Simulation summary

Crystal, Space group, System, Functional, Result, experiment
orthorhombic silicon(IV) sulfide, #72, -, DFT-LDA, volume 22.5 Å³/atom, volume = 24.65 Å³/atom (diffraction)
intermetallic ZrFe4Au, #216, -, HISS, density of states within about 0.2 eV of the Fermi energy 0.402 states/eV per atom; spin polarisation of the electronic states near the Fermi level 19.02 %; largest atomic spin magnetic moment 3.110 Bohr magnetons, -
scandium zirconium niobium silicide ScZr4NbSi4, #83, -, GGA-PBEsol, density of states within about 0.2 eV of the Fermi energy 0.774 states/eV per atom; Hill-averaged shear modulus GH 94.13 GPa; E_VRH 231.7 GPa; stiffness matrix element C11 274.3 GPa; stiffness matrix element C12 80.24 GPa; stiffness matrix element C13 93.66 GPa, -
yttrium orthoscandate (YScO3), #161, -, GGA-PBEsol, lowest optical-branch frequency at the BZ center (negative for an imaginary mode) 166.4 1/cm; average κL at 300 K 9.874 W/(m K); phonon thermal conductivity perpendicular to the c-axis at 300 K 9.966 W/(m K); lattice thermal conductivity parallel to c (300 K) 9.690 W/(m K); orientation-averaged phonon thermal conductivity at 300 K for isotopically pure material 9.876 W/(m K), "YScO3 (cubic sesquioxide, Ia-3): thermal conductivity = 4.1 W/(m K) (single crystal, undoped)"
tantalum indium carbide Ta2InC, #160, -, AM05, density of states within about 0.2 eV of the Fermi energy 0.395 states/eV per atom; mean carrier speed at the Fermi energy 4.963 10⁵ m/s, -
magnesium silver antimonide (MgAgSb), #216, -, r²SCAN, bulk modulus B0 66 GPa, -
scandium hafnium tin nitride Sc3HfSn2N2, #156, -, BEEF-vdW, volume 17.1 Å³/atom, -
tin(IV) oxide (SnO2), #72, at 6 GPa, r²SCAN+D3(BJ), volume 12.8 Å³/atom, SnO2 (P42/mnm) at ambient pressure: volume = 11.91 Å³/atom (diffraction)
CMo2NTa2, #164, -, PBEsol+DMFT, largest persistent d-electron local moment in the paramagnet 0.127 Bohr magnetons; largest equal-time local magnetic moment of any d shell 1.778 Bohr magnetons; quasiparticle mass enhancement 1.092, -
ClIRb2, #38, -, GGA-PBEsol, volume 41.5 Å³/atom, -
Cl4NaOTa, #5, -, HSE06+D3(BJ), enthalpy of formation -1.94 eV/atom, -
TiPdCu2, Pmmn, -, GGA-PBEsol, lowest optical-branch frequency at the BZ center (negative for an imaginary mode) 102.7 1/cm; electron-phonon coupling constant λ 0.326; mean free path le of conduction electrons at 300 K 5.572 nm, -
intermetallic LaTiCu2Ga, #119, -, r²SCAN, volume 18.6 Å³/atom, -
yttrium scandium gallium nitride YSc2Ga3N6, #164, on the lattice of YSc2Al3N6, RS-DDH, calculated band-gap energy 1.10 eV, -
rhodium scandium aluminum sulfide RhScAl2S6, #148, -, WC, volume 18.2 Å³/atom, -
BrClFr, #12, -, r²SCAN, enthalpy of formation -1.56 eV/atom, -